Computed values

[r2SCAN] In₂CuAgTe₄ in I-4, P = 3 GPa: lowest optical phonon at the zone centre (negative if imaginary) = 33.08 cm⁻¹
[optPBE-vdW] Ba₃NAs in P6₃/mmc: mean electron effective mass = 0.35 m_e
[Tersoff (force field)] GeSi₂ in P3m1: volume = 20.8 Å³/atom
[SevenNet-0 (machine-learned potential)] MnHgS2 in P3m1: bulk modulus = 50 GPa
[PET-OMat-S (machine-learned potential)] SnAu₄Zn₃ in Im-3m: lowest optical phonon at the zone centre (negative if imaginary) = -31.21 cm⁻¹
[HSE06] Al₂GaInN₄ in C2/m, P = 8 GPa: computed smallest direct gap = 3.820 eV
[PBEsol] Mn5Fe in P-62m, +3.38% shear strain between [11-20] and [1-100] (remark: without LO-TO splitting): highest zone-center phonon frequency = 302 cm-1
[MS1] Y2ZnPd3 in R-3m: formation energy = -0.84 eV/atom
[PBEsol] RbIBr2 in R-3m: elastic constant C44 = 0.03 GPa
[DD-RSH-CAM] GeFBr in Pmn2₁: computed band gap = 4.57 eV
[RS-DDH] FeSeS in Pmn21, +1.5% shear strain between [010] and [001]: computed band gap = 1.19 eV
[r2SCAN] Zn₄HfAl in P6/mmm: formation energy = -0.19 eV/atom
[r2SCANh] chalcopyrite BeSiN₂ in I-42d, biaxial ε∥ = +2%, (110) plane: computed smallest direct gap = 4.912 eV
[HSE06+D3(BJ)] I₈BrCl₃ in P1 (remark: without LO-TO splitting): highest zone-center phonon frequency = 342 cm-1
[r2SCAN] La₂Y₂PSbBi₂ in P2/m, biaxial ε∥ = -2.4%, (100) plane: density of states within about 0.2 eV of the Fermi level = 0.124 states/eV per atom, energy relative to the unstrained cell = 11.86 meV/atom, mean in-plane stress, positive in tension = -2.536 GPa
[r2SCAN] In3BP3As in R3m: volume = 22.9 Å³/atom
[r2SCAN+D3(BJ)] AsSI in C2/m (remark: without LO-TO splitting): highest zone-center phonon frequency = 374 cm-1
[OFR2] MgHfN2 in R-3m, -1% uniaxial strain along [0001]: energy relative to the unstrained cell = 1.314 meV/atom, uniaxial stress, positive in tension = -3.644 GPa
[BLYP+U] BiGd₂O₂ in I4/mmm, biaxial ε∥ = +2%, (001) plane: density of states within about 0.2 eV of the Fermi level = 0.138 states/eV per atom, spin polarisation near the Fermi level = -0.88 %, largest spin moment on one atom = 6.849 μB
[HISS+SOC] Hf₃CN₂ in Immm, fixed Hf₃BN₂ cell: computed band gap = 0.00 eV
[PBEsol+DMFT] NbTiO₄ in I-4m2, uniaxial [001] strain of -1%: largest lasting moment of a d shell in the paramagnet = 0.720 μB, largest instantaneous moment of a d shell = 1.346 μB, mass enhancement of the quasiparticles = 2.840
[LDA] Zn₄MgSe₃Te₂ in R3m, biaxial ε∥ = -1%, (0001) plane: volume = 24.5 Å³/atom
[PBEsol] CsCl-type CoSi, [001]–[110] shear strain: +6.75% (remark: without LO-TO splitting): highest zone-center phonon frequency = 356 cm-1; vs lab value: unstrained CoSi (B20 cubic, P213): highest zone-centre phonon 423.4 cm⁻¹ (single crystal, 40 K, inelastic neutron scattering)
[SevenNet-l3i5 (machine-learned potential)] AlInP₂ in P-4m2: volume = 23.6 Å³/atom
[PET-OMat-S (machine-learned potential)] InBiSbTe in P-1: bulk modulus = 21 GPa
[GAM] RhCuAl2 in P4/mmm: computed band gap = 0.00 eV
[PET-MAD-S 1.6 (machine-learned potential)] wurtzite MgTe in P63mc, -3% uniaxial strain along [11-20]: lowest optical phonon at the zone centre (negative if imaginary) = 39.52 cm⁻¹
[RPA@r2SCAN] LiY2O3H in Immm (remark: doubtful: it includes the strain energy of another functional's geometry): formation energy = -2.86 eV/atom
[PBEsol] PtRu₂ in Immm: density of states within about 0.2 eV of the Fermi level = 0.802 states/eV per atom, mean Fermi velocity = 4.902 10⁵ m/s, Drude plasma energy (mean over directions) = 7.018 eV, resistivity times mean free path, ρλ (mean over directions) = 6.283 10⁻¹⁶ Ω m²
[PET-MAD-S 1.6 (machine-learned potential)] InZnScLu in I4/mmm, biaxial ε∥ = +3%, (110) plane: energy relative to the unstrained cell = 10.58 meV/atom, mean in-plane stress, positive in tension = 2.603 GPa
[PBEsol] SnNiF₆ in R-3: volume = 13.0 Å³/atom; vs lab value: volume 13.18 Å³/atom (diffraction)
[r2SCAN] Sn₃NiBa in I4mm: formation energy = -0.49 eV/atom